crystal, symmetry, theory, energy of formation [eV per atom], experiment
TlAuRa₂, Pmma, r2SCAN, -0.5, -
Cu3Se2, P-421m, rev-vdW-DF2, -0.1, "formation enthalpy -98.9 kJ/mol (powder, 298.15 K, calorimetry)"
PtBa₂Cl₂, P3̄m1, r2SCAN+D3, -2.0, -
CuLuLaSbTe₂, Cmcm, r2SCAN+rVV10, -1.2, -